DFT results

MACE-MPA-0 (machine-learned potential) run on rock-salt SrS (Fm-3m) finished: V/N = 28 Å3/atom [measured: volume = 27.27 Å³/atom (diffraction)]
SOGGA run on MoMn3S4 (P-43m, No. 215) (remark: doubtful) finished: V/N = 19 Å3/atom
BEEF-vdW run on AlRu7 (P2/m) finished: V/N = 14 Å3/atom
PBEsol run on SrPdNiZn5 (Imm2, No. 44) finished: V/N = 17 Å3/atom
WC run on Y3ZnN (P4/mmm, No. 123) finished: V/N = 20 Å3/atom
r2SCAN run on HfTa3C3Si (R3m) finished: V/N = 13 Å3/atom
PET-OMat-S (machine-learned potential) run on TiWMoCo (Imm2, No. 44), +1% uniaxial strain along [010] finished: V/N = 15 Å3/atom
r2SCAN run on Rb2CoF6 (Fm-3m, No. 225) finished: V/N = 17 Å3/atom [measured: volume = 16.82 Å³/atom (diffraction)]